Computed values

1. PdCd (space group Pnma): SG4 cell volume per atom 16.7 Å³/atom [expt.: PdCd (P4/mmm): volume 16.64 Å³/atom (diffraction)]